crystal & space group & theory & bulk modulus [GPa] & expt. \\
\hline
AlVO4 (aluminum vanadium oxide) & F-43m, #216 & GGA-PBEsol & 99 & - \\
Al2Ag2PtPdY6Mg6 & P-6, #174 & SevenNet-0 (machine-learned potential) & 52 & - \\
HfPtSi (hafnium platinum silicide) & P2_1/m, #11 & PET-OMat-S (machine-learned potential) & 187 & - \\
Mg-Sc-Ag compound Mg2Sc3Ag & P4/mmm, #123 & MACE-MPA-0 (machine-learned potential) & 55 & - \\
YCuHf2N4 (yttrium copper hafnium nitride) & Cmcm, #63 & GGA-PBEsol & 216 & - \\
Mg-Pt compound Mg3Pt7 & C2/m, #12 & SevenNet-0 (machine-learned potential) & 167 & - \\
Nb-Co-Pb compound NbCoPb & F-43m, #216 & r2SCAN meta-GGA & 157 & - \\
Ca6SO2Cl6 & P-31m & PBEsol+D3 & 37 & - \\
Ti-W-Al-Cu compound Ti2W10AlCu3 & Fmm2, #42 & SevenNet-0 (machine-learned potential) & 278 & - \\
zircon-type ZrSiO4 & - & HSE06 hybrid DFT & 229 & bulk modulus 224.5 GPa (single crystal, isothermal) \\
W3Mo3Cr2N8 (tungsten molybdenum chromium nitride) & P3m1, #156 & r2SCAN meta-GGA & 373 & - \\
Co-Pd-Pt-Ni compound Co6PdPt3Ni6 & Fmm2, #42 & PET-OMat-S (machine-learned potential) & 177 & - \\